First-principles data

With GFN1-xTB (tight binding), we obtain for Al3P2As (P3m1) an elastic modulus C44 of 29.79 GPa.
Calculations on Sb₂S₃ (R3̄m, rhombohedral) (biaxial ε∥ = -1%, (0001) plane) with PET-OMAD-S+D3(BJ) (machine-learned potential) yield a mean atomic volume of 22.1 Å³ per atom. In the lab, unstrained Sb2S3 (Pnma) shows a volume of 24.38 Å³/atom (293 K, diffraction).
Calculations on GaAg₃O₃ (R32, rhombohedral) with WC yield an E_f of -0.49 eV per atom.
With DFT (PBEsol), we obtain for FeVC (P3m1, trigonal) (at 8 gigapascals) a relative volume variation of -3.149 %.